Q: What does SevenNet-0 (machine-learned potential) give for Ti₃Co₃Ge₂Si (P6̄) (under biaxial strain of +1% in the (0001) plane)?
A: The volume per atom is 13.6 A^3/atom.

Q: What does PBEsol give for wurtzite ZnS (uniaxially strained by +0.8% along [112̄0])?
A: The volume per atom is 19.3 A^3/atom.
Experimentally, unstrained ZnS (P63mc) has a volume of 19.81 Å³/atom (diffraction).

Q: What does PBE+D3(BJ) give for WMoS₄ (P2/m)?
A: The volume per atom is 17.0 A^3/atom.

Task: estimate the GFN1-xTB (tight binding) result for InGa5N6 (Cm) (+2% uniaxial strain along [100]).
Answer: volume per atom 13.7 A^3/atom

Q: What does PBEsol give for Ru₄Cu₃Al₃ (C2/m) (under biaxial strain of -1.5% in the (001) plane)?
A: The volume per atom is 12.7 A^3/atom.

Q: What does PBEsol give for PdSe (P6₃/mmc)?
A: The volume per atom is 17.8 A^3/atom.
Measurements on PdSe (P42/mbc) find a volume of 19.50 Å³/atom (153 K, diffraction).

Q: What does PBEsol give for Ba₂ZnMoO₆ (Fm3̄m)?
A: The volume per atom is 13.1 A^3/atom.

Q: What does PET-OMat-S (machine-learned potential) give for SnSiO₄ (Cmmm)?
A: The volume per atom is 10.2 A^3/atom.

Q: What does SCAN give for t-HfO₂?
A: The volume per atom is 10.9 A^3/atom.
As measured, HfO2 (P21/c) has a volume of 11.53 Å³/atom (diffraction).

Q: What does LDA give for Rb2Au2I5Cl (Cm) (-2% biaxial strain in the (100) plane)?
A: The volume per atom is 33.7 A^3/atom.

Q: What does PBE+D3(BJ) give for Ti4S7Te (Pm)?
A: The volume per atom is 19.4 A^3/atom.

Task: estimate the r²SCAN result for Cs2RbGe3I9 (P-3m1).
Answer: volume per atom 41.7 A^3/atom

Q: What does SevenNet-0 (machine-learned potential) give for CoNiGeSi (P2₁/m) (under biaxial strain of -1.5% in the (001) plane)?
A: The volume per atom is 12.5 A^3/atom.

Q: What does PBEsol give for TaNbCo₄ (R3̄m) (non-spin-polarized)?
A: The volume per atom is 12.3 A^3/atom.

Q: What does PET-OMAD-S (machine-learned potential) give for La₂IrAuSi₂ (Imm2) (uniaxially strained by -3% along [100])?
A: The volume per atom is 21.8 A^3/atom.

Q: What does PET-MAD-S 1.6 (machine-learned potential) give for HfTaCSi (R3m)?
A: The volume per atom is 14.6 A^3/atom.